Simulation summary

We ran PBE on LaRu₃Si₂ [P6/mmm, #191] ([0001] axis strained by +3%, remaining dimensions unchanged) (remark: without LO-TO splitting) and found that its ω_max(Γ) is 371 1/cm.
We ran SevenNet-0 (machine-learned potential) on Cd₇HgSe₈ [Cm, #8] and found that its lowest ω_opt(Γ) (< 0 if imaginary) is 27.33 1/cm.
When BaNb₂O₆Sr [P4/mmm, #123] is calculated with RPBE (remark: doubtful: it includes the strain energy of another functional's geometry), the formation energy from the elements is -2.80 eV atom⁻¹.
When ε-Fe₃N (biaxially strained by -2% in the (112̄0) plane) is calculated with PBEsol (remark: doubtful), the E(ε) − E(0) is 9.592 meV per atom.
We ran GFN1-xTB (tight binding) on SiSn [Cm, #8] and found that its V/N is 27.0 Å^3/atom.
Experiment gives NiSi2 (Fm-3m) a = 5.41 Å (C1 (CaF2 type)) and a density of 4.83 g/cm³ (cubic, 298 K). We ran PBE on CaF2-type NiSi₂ and found that its cell parameter a is 5.443 Å, its theoretical density is 4.731 g/cm^3, its avg. NN distance rNN is 2.357 Å, its distance from silicon to the closest atom in its first coordination shell is 2.357 Å and its longest center-to-vertex distance in the Si coordination polyhedron is 2.357 Å.
When a sheet of In5GaSe6 (+0.75% biaxial strain in its plane) is calculated with SevenNet-0 (machine-learned potential), the E(ε) − E(0) is 0.730 meV per atom and the average in-plane stress (tensile positive) is 0.442 N/m.
When unstrained TiPO4 (Cmcm) is measured, the volume is 11.09 Å³/atom (diffraction). When TiPO4 [Cmcm] (-0.5% biaxial strain in the (010) plane) is calculated with PET-OMAD-S (machine-learned potential), the V/N is 10.6 Å^3/atom.
We ran PBEsol on Ca₂MoO₆Ti [Fm3̄m, #225] and found that its formation energy from the elements is -2.93 eV atom⁻¹.
When an ultrathin sheet of In₂SeTe is calculated with PBE (remark: doubtful), the ionization energy is 5.44 eV.
When unstrained O3SnSr (Pnma) is measured, the volume is 13.07 Å³/atom (diffraction). When cubic O₃SnSr [Pm3̄m, #221] (+2% [111] uniaxial strain) is calculated with PBE, the V/N is 14.0 Å^3/atom.
When CNTi₂ [P4/mmm, #123] (biaxially strained by +2% in the (001) plane) is calculated with GFN1-xTB (tight binding), the V/N is 9.7 Å^3/atom.
When beta-CW (biaxially strained by -1.5% in the (110) plane) is calculated with r²SCAN+D3(BJ)-ATM+SOC (remark: without LO-TO splitting), the ω_max(Γ) is 455 1/cm.
We ran AM05 on Hg₃S₈Zn₅ [P3m1, #156] (biaxially strained by +3% in the (0001) plane) and found that its E(ε) − E(0) is 12.39 meV per atom and its mean in-plane normal stress in the tension-positive convention is 2.957 GPa.
We ran PBEsol on a sheet of PbCl2 (+0.5% uniaxial strain along a shortest lattice vector) and found that its conduction band minimum below the vacuum level is 4.30 eV.
We ran PBEsol on ThOs2Si2 [I4/mmm] (+3% uniaxial strain along [001], other dimensions held) and found that its mean density of states in a window of roughly ±0.2 eV centred on EF is 0.556 states/eV per atom, its E(ε) − E(0) is 13.31 meV per atom and its uniaxial normal stress (compression negative) is 7.816 GPa.
When MoReS₈W₂ [P3m1, #156] is calculated with GFN1-xTB (tight binding) (remark: doubtful: it relaxed to a cell whose proportions differ from the given one's by over 8%; without LO-TO splitting), the ω_max(Γ) is 442 1/cm.
When Fe₆GePt [P4/mmm, #123] is calculated with revPBE, the computed VBM–CBM gap is 0.00 eV.
We ran r²SCAN+rVV10 on WPtSe4 [P-3m1] (remark: doubtful) and found that its mean density of states in a window of roughly ±0.2 eV centred on EF is 0.189 states/eV per atom.
We ran PBE on PtW [Pmma, #51] (biaxially strained by -2% in the (100) plane) and found that its mean density of states in a window of roughly ±0.2 eV centred on EF is 0.667 states/eV per atom, its ⟨vF⟩ is 4.005 10⁵ m/s, its E(ε) − E(0) is 25.59 meV per atom and its mean in-plane normal stress in the tension-positive convention is -13.77 GPa.
We ran LAK on In₂PSb [P4̄m2, #115] (67% unlike-species pairs, P4̄m2 ordering) (remark: doubtful: it includes the strain energy of another functional's geometry) and found that its energy relative to the Pmm2 ordering is 4.891 meV per atom.
We ran SevenNet-0 (machine-learned potential) on Nb2SC [Imm2] and found that its V/N is 14.2 Å^3/atom.
When Al₂GaInO₆ [R3, #146] is calculated with PBE, the computed VBM–CBM gap is 3.13 eV.
When MnMoPb₄ [P6₂22, #180] is calculated with PBE, the formation energy from the elements is 0.34 eV atom⁻¹.